Computed values

orthorhombic PdAs2 in Pnnm
functional: r2SCAN
volume per atom: 18.8 Å³/atom
experimental value: PdAs2 (Pa-3): volume = 17.81 Å³/atom (diffraction)

tetragonal ZrCo2Sb2 in I4/mmm
functional: SOGGA
volume per atom: 17.3 Å³/atom

tetragonal SnSi2 in I-4m2, +2% biaxial strain in the (001) plane, other dimensions held
functional: r2SCAN
average distance from each atom to its closest neighbor: 2.528 Å
minimum first-shell distance around Si: 2.456 Å
first-shell Si bond distance (max.): 2.609 Å

monoclinic Pb2CrSbO6 in C2/m
functional: r2SCAN
mh* (harmonic average over directions): 1.581 m0
Hill shear modulus: 78.85 GPa
polycrystalline Young's modulus (Hill): 205.3 GPa
largest atomic spin magnetic moment: 2.567 Bohr magnetons
Hill-averaged Poisson ratio: 0.302
speed of sound (longitudinal, polycrystalline): 5.533 km/s

rhombohedral KScSeTe in R3m
functional: MACE-MPA-0 (machine-learned potential)
lowest optical phonon frequency at Γ (imaginary shown as negative): 91.06 1/cm

BeCdGe2P4 in I-4
functional: r2SCAN
bulk modulus: 82 GPa

hexagonal HfCuSn in P6_3mc, +2% uniaxial strain along [1-100]
functional: MACE-MPA-0 (machine-learned potential)
energy difference ΔE with respect to the unstrained lattice: 3.531 meV atom⁻¹
uniaxial stress (tension positive): 2.975 GPa

trigonal RuCoPbO6 in P312, at 6 GPa
functional: PBEsol
remark: doubtful; without LO-TO splitting
ω_max(Γ): 668 1/cm

orthorhombic Ta3W in Immm
functional: PBEsol
total EPC strength λ: 0.521
mean free path le of conduction electrons at 300 K: 6.684 nm

tetragonal TaTiZnGa in I-4m2
functional: PBEsol
calculated band gap: 0.00 eV

monoclinic Pb3Zn2Se5 in C2/m
functional: HSE06
calculated direct band gap: 0.622 eV

rhombohedral Pb4CdSe2Te3 in R3m
functional: r2SCAN
remark: without LO-TO splitting
ω_max(Γ): 142 1/cm

rhombohedral Mg2In3 in R-3m
functional: PET-OMat-S (machine-learned potential)
Hill shear modulus: 16.18 GPa
polycrystalline Young's modulus (Hill): 42.40 GPa
elastic stiffness coefficient c11: 61.23 GPa
elastic stiffness coefficient c12: 30.54 GPa
elastic stiffness coefficient c13: 17.00 GPa
elastic stiffness coefficient c33: 83.60 GPa

orthorhombic TiAuB in Cmcm
functional: LDA
volume per atom: 12.1 Å³/atom

orthorhombic Al3BP3As in Pmm2, +0.5% biaxial strain in the (001) plane
functional: GFN1-xTB (tight binding)
energy difference ΔE with respect to the unstrained lattice: 0.348 meV atom⁻¹
mean in-plane normal stress in the tension-positive convention: 0.581 GPa

tetragonal ordered Sn0.5Ge0.5P in I-42d
functional: HSE06
calculated band gap: 0.00 eV

Th3P4 in R-3m
functional: PBEsol
remark: without LO-TO splitting
ω_max(Γ): 297 1/cm

hexagonal Co4PtNi in P6/mmm, at 3 GPa
functional: LDA
calculated band gap: 0.00 eV

hexagonal Mg2PtSn in P6_3/mmc
functional: r2SCAN
electronic density of states near the Fermi level (within about 0.2 eV): 0.196 states/eV per atom

tetragonal NaLiSc2Se4 in I-4
functional: r2SCAN
volumetric mass density: 3.164 g/cm3
average distance from each atom to its closest neighbor: 2.610 Å
unit cell dimension a: 6.285 Å
cell length c: 11.58 Å
average distance from the Sc site to its 4 nearest neighbors: 2.566 Å

Ni2B in I4/mcm, -2% biaxial strain in the (001) plane
functional: WC
electronic density of states near the Fermi level (within about 0.2 eV): 0.556 states/eV per atom

orthorhombic TaPd2 in Immm, -1.5% biaxial strain in the (100) plane
functional: SCAN+rVV10
volume per atom: 15.1 Å³/atom
experimental value: unstrained TaPd2 (Immm): volume = 15.36 Å³/atom (diffraction)

monoclinic LaHTeSe in Pm
functional: HSE06+D3
calculated band gap: 2.52 eV

monoclinic ZnBr3 in C2, on the lattice of HgBr3
functional: HSE06
remark: doubtful: it relaxed to a cell whose proportions differ from the given one's by over 8%
calculated band gap: 3.62 eV